First-principles data

PBEsol predicts that Sm4GaSbS9 (Aea2) has a unit cell dimension a of 13.546 Å and a unit-cell parameter c of 14.144 Å. In experiments on it, a = 13.64, b = 13.983, c = 14.166 Å (293 K, diffraction, on the paper's own axes).
r2SCAN+D3 gives pyrite-type ZnS₂ a computed smallest valence-to-conduction band separation at the same k-point of 1.94 eV.
HSE06 predicts that rock-salt KCl (Fm-3m) (remark: of the electrons alone, at long wavelengths) has an index of refraction of 1.48 and a double refraction of 0.000. When KCl (Fm-3m) is measured, the refractive index is 1.4903 (cubic, at 589 nm, 293 K).
PBE predicts that Ba₂HgS₅ (Pnma) has a formation enthalpy of -1.17 eV atom⁻¹.
r2SCAN+rVV10 predicts that C15 PrPt₂ has a unit cell dimension a of 7.756 Å. Experiment gives PrPt2 (Fd-3m) a = 7.709 Å (diffraction).
revPBE predicts that TlSe-type TlInTe₂ has a formation enthalpy of -0.39 eV atom⁻¹.
revPBE gives beta-FeB a site-resolved spin magnetic moment of Fe of 1.25 μB. In the lab, FeB (Pnma) shows an ordered moment of 1.1 μB (for Fe, 4 K, magnetisation).
RPBE gives Ba₄Ag₃Ge₂₀ (Pm3̄n) a longitudinal sound velocity of 3.57 km s⁻¹, a shear-wave speed of 1.83 km s⁻¹ and a Debye temperature of 207 K. In the lab, it shows a Debye temperature of 240 K (type-I clathrate, diffraction, single-crystal XRD ADPs).